Computed values

Cu$_{2}$MgIn$_{2}$S$_{5}$ [#8] by r2SCAN meta-GGA => elastic shear modulus 25 GPa, Young's modulus 67.1 GPa
TeF6 [R-3] by r2SCAN+rVV10 => total magnetic moment per atom 0.00 μB per atom
RuOs [#187] by r2SCAN meta-GGA => density 17.59 g/cm^3, formation energy ΔE$_{cp}$ relative to the most competing phases 3 meV atom⁻¹, crystal binding energy relative to isolated atoms 7.22 eV per atom, total DOS at the Fermi energy 0.67 per eV per atom
CuZn$_{2}$GaS$_{4}$ [#121] by r2SCAN meta-GGA => ΔH$_{f}$ -0.84 eV per atom
BaAl2Sb2O7 [R32] by derived from AFQMC on cohesion (with the RPA's size correction) => cohesive energy gain due to electron correlation 1.98 eV per atom
spinel MnV$_{2}$O$_{4}$ by r2SCAN meta-GGA (remark: the magnetic order is undecided) => total magnetic moment per atom 0.43 μB per atom; vs experimental value: saturation moment per atom = 0.293 μB (spinel)
Na$_{6}$Be$_{8}$O$_{11}$ [#2] by r2SCAN meta-GGA => calculated band-gap energy 4.30 eV
Dy$_{2}$Mo$_{2}$O$_{7}$ [#227], j: 0.25, double counting: following, bands: pbesol, kelvin: 600 by PBEsol+DMFT at 600 K with J = 0.25 eV (remark: 4f levels left out) => minimum of the magnetic-ion character at the VBM and at the CBM (DMFT, 0 if gapless or if the gap is set by a wide band) 0.00 %
CsMgBr3 [P63/mmc], (10-10) surface by r2SCAN+rVV10 => surface energy γ 0.19 J/m²
Mo3Si4 [I4/mmm] by r2SCAN+DMFT at 600 K with a fixed double counting, paramagnetic => energy gap from paramagnetic DMFT 0.0 eV, DMFT mass renormalization 1.08, DMFT electronic specific heat coefficient per formula unit 4.0 mJ/(mol K²), instantaneous local moment (DFT+DMFT) 1.705 μ_B, long-time μ$_{loc}$ (DMFT) 0.00 μ_B
BI$_{3}$ (0001) surface [#176] by r2SCAN+rVV10 => VBM depth below vacuum 6.36 eV
CaSb$_{2}$F$_{8}$ [#12] by r2SCAN+rVV10 => elastic shear modulus 14 GPa, Young's modulus 36 GPa
wurtzite HgS by r2SCAN+rVV10 => density 7.54 g/cm^3, formation energy ΔE$_{cp}$ relative to the most competing phases 44 meV atom⁻¹, crystal binding energy relative to isolated atoms 2.11 eV per atom, total DOS at the Fermi energy 0.00 per eV per atom; vs experimental value: HgS (cinnabar, P3121): density = 8 g/cm³; HgS (phase not stated): cohesive energy = 398.3 kJ/mol (298 K)
ZnBe$_{3}$Se$_{4}$ [#215] by r2SCAN meta-GGA => bulk modulus B$_{0}$ 76 GPa
Li$_{2}$CuSb [#216] by HSE06 hybrid DFT => calculated direct band gap 1.93 eV, bandgap calculated with spin–orbit coupling (SOC) 0.75 eV
BaThSb$_{2}$ [#141] by r2SCAN meta-GGA => bulk modulus B$_{0}$ 48 GPa
NiVO$_{4}$ [#12] by r2SCAN+U => bulk modulus B$_{0}$ 130 GPa
Ti$_{5}$Fe$_{3}$ (010) surface [#71] by r2SCAN meta-GGA => surface energy γ 2.21 J/m²
anticotunnite Li$_{2}$O by r2SCAN meta-GGA => total magnetic moment per atom 0.00 μB per atom
La$_{3}$GaO$_{6}$ (131) surface [#36] by r2SCAN meta-GGA => surface energy γ 1.09 J/m²
Nb2C [Pnma], (011) surface by r2SCAN meta-GGA => surface energy γ 2.73 J/m²
BaMnC [#129] by r2SCAN+rVV10 => ΔH$_{f}$ -0.04 eV per atom
LaZnTl [P63/mmc] by r2SCAN meta-GGA => density 8.59 g/cm^3, formation energy ΔE$_{cp}$ relative to the most competing phases 45 meV atom⁻¹, total DOS at the Fermi energy 0.42 per eV per atom
alpha-ThSi2-type LaGe$_{2}$, compare: elements by RPBE => volume calculated with the RPBE functional 25.04 Å3/atom, formation energy computed using the RPBE functional -0.664 eV per atom
Pt$_{3}$In$_{2}$ [#194] by r2SCAN meta-GGA => bulk modulus B$_{0}$ 145 GPa
V$_{3}$Te$_{4}$Se$_{2}$ [#12] by r2SCAN+rVV10 => ΔH$_{f}$ -0.59 eV per atom
monoclinic ZnAs$_{2}$ by r2SCAN meta-GGA => ε$_{∞}$ (r2SCAN) 11.38
Fe3Zn2 [R-3m] by r2SCAN meta-GGA => ΔH$_{f}$ 0.17 eV per atom
CaZn$_{2}$N$_{2}$ [#164] by HSE06 hybrid DFT => calculated direct band gap 1.89 eV; vs experimental value: band gap = 1.8 eV (trigonal P-3m1, powder, 300 K, diffuse reflectance)
Dy3NiSi2 [Pnma] by r2SCAN meta-GGA => V/N 21.6 Å3/atom
thiospinel CuCr$_{2}$S$_{4}$ by PBEsol+DMFT at 600 K with a fixed double counting, paramagnetic => energy gap from paramagnetic DMFT 0.0 eV, largest single-axis instantaneous local moment from dynamical mean-field theory 3.23 μ_B, long-time μ$_{loc}$ (DMFT) 2.96 μ_B; vs experimental value: band gap = 0 eV (spinel, metallic, no gap)
Ba$_{3}$MgO$_{4}$ (122) surface [#38] by r2SCAN meta-GGA (remark: perhaps lowered by a distortion) => surface energy γ 0.36 J/m²